First-principles data

Y2CI2 in R-3m was studied in HSE06, where its calculated minimum vertical gap between the valence and conduction bands equals 1.59 eV.

Na2TiO2S in C2/c was studied in HSE06, where its calculated minimum vertical gap between the valence and conduction bands equals 3.92 eV, its density equals 2.54 g/cc and its energy relative to the most stable decomposition products equals 15 meV per atom.

ZnTi(BO3)2 in R-3 was studied in HSE06, where its calculated minimum vertical gap between the valence and conduction bands equals 4.47 eV.

Within HSE06, Rb3TaO4 in Pnma is found to have a calculated minimum vertical gap between the valence and conduction bands of 5.28 eV.

Ag3YCl6 in R-3 was studied in r²SCAN, where its calculated minimum vertical gap between the valence and conduction bands equals 3.24 eV.

Within HSE06, PtHfSe2S2 in P2/m is found to have a calculated minimum vertical gap between the valence and conduction bands of 1.57 eV.

Within HSE06, GeS in C2/m is found to have a calculated minimum vertical gap between the valence and conduction bands of 2.04 eV. Measurements on GeS (Pnma) find a smallest direct gap of 1.6 eV (single crystal, room-temperature absorption).

Within HSE06, NbO2I in Ama2 is found to have a calculated minimum vertical gap between the valence and conduction bands of 1.94 eV.

Sr4Re7O28Cl in P1 was studied in HSE06, where its calculated minimum vertical gap between the valence and conduction bands equals 4.03 eV.

KNO3 in Pmmn was studied in HSE06, where its calculated minimum vertical gap between the valence and conduction bands equals 5.33 eV.

Cs2LiAgBr4 in P-4m2 was studied in r²SCAN, where its calculated minimum vertical gap between the valence and conduction bands equals 3.36 eV.

Within HSE06, Rb3TaS4 in Pnma is found to have a calculated minimum vertical gap between the valence and conduction bands of 3.83 eV.

LaOI in P4/nmm was studied in HSE06, where its calculated minimum vertical gap between the valence and conduction bands equals 4.64 eV. In experiments on it, the optical gap is 4.82 eV (powder, diffuse reflectance edge).

Within r2SCAN+rVV10, Cs2NaGaSb2 in Ibam is found to have a calculated minimum vertical gap between the valence and conduction bands of 1.07 eV.

Pb2MgWO6 in R3 was studied in HSE06, where its calculated minimum vertical gap between the valence and conduction bands equals 4.13 eV, its density equals 9.29 g/cc and its energy relative to the most stable decomposition products equals 33 meV per atom. As measured, Pb2MgWO6 (C2221) has a density of 9190 kg/m³.

Within HSE06, Hg6TaTe4F9 in R3 is found to have a calculated minimum vertical gap between the valence and conduction bands of 3.63 eV.